We ran DFT (LDA) on (Sr, Zr)-codoped GaN in the rocksalt structure (4.17% and 4.17% of cation sites, respectively) (stress-free, one quasi-random Ga44Sr2Zr2N48 cell) (remark: not checked against measurements) and found that its a-axis length is 4.254 Å.
We ran hybrid DFT (HSE06) on polar orthorhombic (Pca21) Hf0.5Zr0.5O2 with Sc on 9.38% of the cation sites and P on 9.38% of the cation sites (stress-free, one quasi-random Hf13Zr13Sc3P3O64 cell) (remark: not checked against measurements) and found that its a-axis length is 5.307 Å, its lattice constant b is 5.016 Å and its c-axis lattice parameter is 5.065 Å.
We ran DFT (LDA) on zinc blende AlN with Be on 4.17% of the cation sites and Ti on 4.17% of the cation sites (stress-free, one quasi-random Al44Be2Ti2N48 cell) (remark: not checked against measurements) and found that its a-axis length is 4.337 Å.
We ran DFT (r2SCAN) on (Zn, Hf)-codoped Al0.67Sc0.33N in the rocksalt structure (2.08% and 2.08% of cation sites, respectively) (stress-free, one quasi-random Al30Sc16HfZnN48 cell) (remark: not checked against measurements) and found that its a-axis length is 4.238 Å.
When Hf-doped layered hexagonal AlN with charge-compensating cation vacancies (Hf on 6.25%, vacancies on 2.08% of cation sites), layers held flat (clamped to the wurtzite phase's (0001) plane at -1% biaxial strain, one quasi-random Al44Hf3N48 cell) is calculated with DFT (r2SCAN) (remark: not checked against measurements), the a-axis length is 3.111 Å and the c-axis lattice parameter is 4.572 Å.
We ran r2SCAN+rVV10 on polar Pca2₁ HfO2 with cation-site fractions of 3.12% Sr and 3.12% Mo (stress-free, one quasi-random Hf30SrMoO64 cell) (remark: not checked against measurements) and found that its a-axis length is 5.246 Å, its lattice constant b is 5.032 Å and its c-axis lattice parameter is 5.061 Å.
We ran DFT-PBEsol on layered h-AlN (constrained flat) with 12.5 cat.% Mg and charge-compensating nitrogen vacancies (4.17% of N sites) (stress-free, one quasi-random Al42Mg6N46 cell) (remark: not checked against measurements) and found that its a-axis length is 3.343 Å and its c-axis lattice parameter is 4.162 Å.
When layered hexagonal AlN co-doped with 12.5 cat% Ga and 12.5 cat% Y, held flat (stress-free, one quasi-random Al36Ga6Y6N48 cell) is calculated with DFT (r2SCAN) (remark: not checked against measurements), the a-axis length is 3.390 Å and the c-axis lattice parameter is 4.343 Å.
We ran DFT-PBEsol on wurtzite GaN co-doped with Mg (37.5% of cation sites) and Mo (12.5% of cation sites) (stress-free, one quasi-random Ga24Mg18Mo6N48 cell) (remark: not checked against measurements) and found that its a-axis length is 3.298 Å and its c-axis lattice parameter is 5.204 Å.
We ran DFT (r2SCAN) on ZrSi2 [Cmcm] (C49 structure, axes c < a < b) and found that its unit cell dimension a is 3.686 Å, its lattice parameter b is 14.869 Å and its c-axis lattice parameter is 3.666 Å. In experiments on it, a = 3.706, b = 14.735, c = 3.672 Å (diffraction, on the paper's own axes).
We ran DFT-PBEsol on perovskite BaZrO3 with 1 Ba vacancy and 1 O vacancy in 8 formula units (lowest arrangement found, stress-free, space group Amm2, pseudocubic axes a ≤ b ≤ c) (remark: not checked against measurements) and found that its unit-cell dimension a is 4.156 Å, its lattice parameter b is 4.156 Å, its c-axis lattice constant is 4.191 Å, its formula-unit volume is 72.40 Å^3, its average bond angle at the anions bridging octahedra is 170.0 degrees and its max(abs(α − 90°), abs(β − 90°), abs(γ − 90°)) is 0.2 degrees.
When layered hexagonal GaN co-doped with 8.33 cat% Zn and 8.33 cat% Ti, held flat (clamped to the wurtzite phase's (0001) plane at 0% biaxial strain, one quasi-random Ga40Zn4Ti4N48 cell) is calculated with DFT (r2SCAN) (remark: not checked against measurements), the a-axis length is 3.203 Å and the c-axis lattice parameter is 5.002 Å.